orthorhombic HfTaNi₄Si₄ (Cmmm, #65), at 15 GPa by r2SCAN (remark: without LO-TO splitting) -> top optical phonon 605 cm⁻¹
tetragonal MgTi₂Cu₃ (P4/mmm, #123) by EAM (force field) (remark: doubtful: it relaxed to a cell whose proportions differ from the given one's by over 8%; without LO-TO splitting) -> top optical phonon 265 cm⁻¹
orthorhombic Ag₂GeSiS₄ (Fmm2, #42) by SevenNet-l3i5 (machine-learned potential) (remark: without LO-TO splitting) -> top optical phonon 478 cm⁻¹
rhombohedral BiGaO₃ (R-3, #148) by HSE06+D3(BJ) (remark: without LO-TO splitting) -> top optical phonon 735 cm⁻¹
tetragonal CoCuSn₄ (P4/mmm, #123) by HSE03 (remark: without LO-TO splitting) -> top optical phonon 186 cm⁻¹
rhombohedral Mn₂CuMoO₆ (R3, #146) by PBEsol (remark: without LO-TO splitting) -> top optical phonon 590 cm⁻¹
LuVN2 (P63/mmc), on the lattice of LuNbN2 by r2SCAN (remark: without LO-TO splitting) -> top optical phonon 627 cm⁻¹
orthorhombic In₇N₃As₃Sb (Imm2, #44), -2.4% uniaxial strain along [001], other dimensions held by PBEsol (remark: without LO-TO splitting) -> top optical phonon 501 cm⁻¹
GaN by PBEsol (remark: without LO-TO splitting) -> top optical phonon 677 cm⁻¹ [experiment: highest zone-centre phonon 692 cm⁻¹ (300 K, inelastic x-ray scattering)]
tetragonal Ti₃Te₂ (I4/mmm, #139), on the lattice of Hf3Te2 by HSE06+D3(BJ) (remark: without LO-TO splitting) -> top optical phonon 316 cm⁻¹
chalcopyrite MgGeP₂ by r2SCAN (remark: without LO-TO splitting) -> top optical phonon 389 cm⁻¹
Cd2GeSe4 (I-42m), +2.4% biaxial strain in the (001) plane, other dimensions held by PBEsol (remark: without LO-TO splitting) -> top optical phonon 272 cm⁻¹